| Formula | Symmetry | Case | Functional | Remark | Calculated band gap [eV] | experimental value |
|---|---|---|---|---|---|---|
| Cs1 P3 | I4/mcm | - | DFT-r2SCAN | - | 1.63 | - |
| Al2 Ga1 P2 Sb1 | I-4m2 | uniaxial ε_[001] = -3.6%, ε<sub>⊥</sub> = 0 | DFT-PBEsol | - | 0.79 | - |
| In1 La1 Te2 | R3m | +2% [11-20] uniaxial strain | vdW-DF | - | 1.09 | - |
| ordered Ba<sub>0.5</sub>Sr<sub>0.5</sub>F | R-3m | (0001) biaxial strain, ε = +3% | DFT-r2SCAN | - | 0.00 | - |
| Ba6 O8 Zr1 | Fm-3m | - | DFT-PBEsol | - | 2.67 | - |
| Ca1 S3 Sn1 | Pnma | - | MN15-L | - | 1.51 | Ca1 S3 Sn1 (orthorhombic, Pnma): band gap 1.72 eV (film) |
| Cd4 Hg1 S1 Se4 | R3m | (0001) biaxial strain, ε = -0.8% | DFT-PBEsol | doubtful: the gap is so narrow that the bands may be crossed or inverted | 0.03 | - |
| C3 Ir2 N1 Pb4 Pt2 | Fmmm | - | DFT-PBEsol | - | 0.00 | - |
| rhombohedral LaGaO3 | R-3c | -3% uniaxial strain along [0001] | DFT-HSE06 | - | 5.50 | unstrained LaGaO3 (orthorhombic perovskite, Pnma): band gap 4.4 eV |
| Be2 Cd1 Te6 Zn3 | P3m1 | +1.5% shear, axes [1-100] and [11-20] | DD-PBE0+SOC | - | 1.82 | - |
| Hf2 S1 Se5 Zr1 | P3m1 | at a pressure of 1.5 GPa | DSH | - | 1.02 | - |
| Ti2ZnGa | I4/mmm | - | DFT (LDA) | - | 0.00 | - |
| nickel oxide | R-3m | - | HISS | - | 5.76 | band gap 4.0 eV (powder, O K-edge x-ray emission and absorption) |
| Cl1 S1 Tb1 | P4/nmm | - | DFT-HSE06 | - | 0.00 | - |
| S3 Se1 Te4 Zr4 | P3m1 | - | r2SCAN+rVV10 | - | 0.00 | - |
| cadmium pyroniobate | Fd-3m | - | DFT-HSE06 | - | 3.55 | - |